AlNiLaMg, slab cut parallel to the (110) plane, film thickness ~8 Å, plane indexed on the ordered lattice, In replacing the outermost Al atoms by DFT (PBEsol) -> theoretical band gap 0.00 eV
cubic HgYb(110) surface (Pm$\bar{3}$m), 7.8 Å thin film by DFT (PBEsol) -> surface energy 0.89 J/m²
monoclinic FeRuP$_{4}$ (P2/m) by SevenNet-0 (machine-learned potential) -> volume 13.8 Å³ per atom
tetragonal Cu$_{4}$As(101) surface (I4/m), 9.3 Å thin film by BEEF-vdW -> work function 4.45 eV
Ba2NiGe (R3m), (11-20) surface, 4.3 Å film by DFT (PBEsol) -> density of states within about 0.2 eV of the Fermi level 1.171 states/eV per atom
Ruddlesden-Popper Al$_{2}$Sm$_{2}$SrO$_{7}$, neutral O vacancy (VO) (site 1 of 3), 48-atom simulation cell by DFT (PBEsol) -> mean outward shift of the defect site's first shell of neighbours 0.323 Å, largest shift of a host atom 0.323 Å
tetragonal In$_{2}$AgMg$_{9}$ (P4/mmm), Hg substituting for In (HgIn), site fraction 1/8 by PET-OMAD-S (machine-learned potential) -> substitution energy -0.32 eV
cubic NiKCs$_{2}$F$_{6}$ (Fm$\bar{3}$m), Rb substituting for Cs (RbCs), site fraction 1/8 by r2SCAN meta-GGA -> lattice constant a 8.941 Å, mean distance from the doped site to its 12 nearest neighbours 3.142 Å, change in volume per atom 0.925 %
Ti4Pd4Zn (I4/mmm), neutral Ti vacancy, 27-atom cell by DFT (PBEsol) -> density of states within about 0.4 eV of the Fermi level 0.933 states/eV per atom
cubic NiCoAs(110) surface (F$\bar{4}$3m), 5.7 Å thin film by vdW-DF3-opt1 (remark: doubtful: it includes the strain energy of another functional's geometry) -> surface energy 1.60 J/m²
trigonal Ag$_{3}$LaSb$_{2}$ (P$\bar{3}$m1), neutral interstitial La ($\mathrm{La_{i}}$), 36-atom simulation cell, with respect to the elemental phases by DFT (PBEsol) -> defect formation energy 3.50 eV
monoclinic La$_{3}$NOS$_{2}$(100) surface (C2/m), 7.8 Å thin film by HSE06 hybrid DFT -> electron affinity 2.41 eV
hexagonal ZnRhY (P$\bar{6}$2m) by MACE-MPA-0 (machine-learned potential) -> shear modulus (Hill average) 32.07 GPa, Young's modulus (Hill average) 85.19 GPa, elastic constant C11 115.8 GPa, elastic constant C12 53.12 GPa, elastic constant C13 73.62 GPa, elastic constant C33 113.8 GPa
tetragonal PbLa(001) surface (I4$_{1}$/amd), 5.5 Å thin film by r2SCAN+SOC -> density of states within about 0.2 eV of the Fermi level 1.051 states/eV per atom
orthorhombic Li$_{2}$CsSb (Pmmn), neutral Sb vacancy (VSb), 32-atom simulation cell by DFT (PBEsol) (remark: doubtful: the moment doesn't fit the electron count, so bands are partly filled on this k-mesh) -> net spin moment of the cell 0.683 μB, largest spin moment on one atom 0.021 μB
tetragonal Ga$_{2}$Os$_{2}$LaC (P4/mmm) by MS1 -> density of states within about 0.4 eV of the Fermi level 0.469 states/eV per atom
tetragonal InAu$_{12}$Mg$_{3}$ (P4/mmm), Li substituting for Au (LiAu) (site 4 of 5), site fraction 1/24 by r2SCAN meta-GGA -> density of states within about 0.4 eV of the Fermi level 0.300 states/eV per atom
NiSi2, (311) film, about 15 Å thick, with Al for the outermost Si by r2SCAN meta-GGA -> density of states within about 0.2 eV of the Fermi level 0.299 states/eV per atom
kusachiite (copper bismuthate), Cl substituting for O (ClO), site fraction 1/16 by HSE06 hybrid DFT (remark: not the ground state) -> theoretical gap between filled and empty levels 0.539 eV, net spin moment of the cell 3 μB, largest spin moment on one atom 0.728 μB
SrPdAgSi2 (I-4m2), (100) surface, 6.5 Å film by r2SCAN meta-GGA -> mean distance to the nearest neighbour 2.586 Å, distance between the film's outermost nuclei 4.819 Å, shortest distance between two atoms 2.355 Å
rhombohedral BiYO$_{3}$ (R3c) by RS-DDH -> theoretical widest gap near the Fermi level 4.787 eV, theoretical gap between filled and empty levels 4.787 eV [experimental value: BiYO3 (defective fluorite-type cubic, Fm-3m): smallest direct gap = 3.6 eV (film, spectroscopic ellipsometry and optical transmission)]
triclinic AlPTe$_{2}$Se$_{2}$ (P1) by r2SCAN meta-GGA -> mean electron mass 0.59 electron masses
monoclinic AuCsSe$_{2}$S(001) surface (C2/c), 14.1 Å thin film by DFT-LDA (remark: doubtful: it includes the strain energy of another functional's geometry) -> surface energy 0.16 J/m²
trigonal Pd$_{8}$YCaB$_{2}$ (P$\bar{3}$1m), neutral B-on-Pd antisite defect (BPd) (13-fold site), 36-atom simulation cell by DFT (PBEsol) -> density of states within about 0.4 eV of the Fermi level 0.343 states/eV per atom